Calculated properties

## LaU2Sb3S3 (space group P4/nmm)
r²SCAN results
volume: 25 Å³/atom

## KBa2Te3 (space group C2/m)
r²SCAN+rVV10 results
volume: 41 Å³/atom

## Rb3ScBr6 (space group P21/c)
GGA-PBE results
volume: 39 Å³/atom

## MgFe4TiO8 (space group C2/m)
r²SCAN+U results
volume: 11 Å³/atom

## CdNiFe4O8 (space group R3m)
r²SCAN+U results
volume: 11 Å³/atom

## Tl2Hf5Se8Br6 (space group P-3)
r²SCAN+rVV10 results
volume: 28 Å³/atom

## Li3Ca4Ag (space group Im-3m)
GGA-PBE results
volume: 29 Å³/atom

## Sr2FeCrO5 (space group Ima2)
r²SCAN+U results
volume: 13 Å³/atom

## K2Tl8Se5 (space group P1)
r²SCAN+rVV10 results
volume: 31 Å³/atom

## barium platinate (space group Pm-3m)
vdW-DF3-opt2 results
volume: 14 Å³/atom

## K2WTcO6 (space group R-3m)
r²SCAN results
volume: 12 Å³/atom

## CuAs2O3Cl (space group P6mm)
r²SCAN+rVV10 results
volume: 16 Å³/atom

## sodium trifluoromanganate (space group Pnma)
r²SCAN results
volume: 13 Å³/atom
measured: volume = 12.76 Å³/atom (diffraction)

## CsHgCl3 (space group P3221)
GGA-PBE results
volume: 35 Å³/atom
measured: CsHgCl3 (P21/c): volume = 31.11 Å³/atom (diffraction)

## K4MnO3I2 (space group P21/m)
r²SCAN results
volume: 31 Å³/atom

## La2Sb (space group I4/mmm)
GGA-PBE results
volume: 33 Å³/atom
measured: volume = 32.32 Å³/atom (diffraction)

## NiTi2S4 (space group C2/m)
GGA-PBE results
volume: 16 Å³/atom

## ZrSnO3 (space group C2/m)
GGA-PBE results
volume: 21 Å³/atom

## CeCr2Si2C (space group P4/mmm)
r²SCAN results
volume: 14 Å³/atom
measured: volume = 14.20 Å³/atom (diffraction)

## orthorhombic NaTaO3 (space group Pnma)
HSE06 results
volume: 12 Å³/atom
measured: volume = 12.54 Å³/atom (diffraction)

## ReFe4Co (space group P3)
r²SCAN results
volume: 12 Å³/atom

## UReCN (space group Pnma)
r²SCAN results
volume: 12 Å³/atom

## NaGaC (space group P4/nmm)
r²SCAN results
volume: 14 Å³/atom

## CoAlSi (space group Cmce)
r²SCAN results
volume: 13 Å³/atom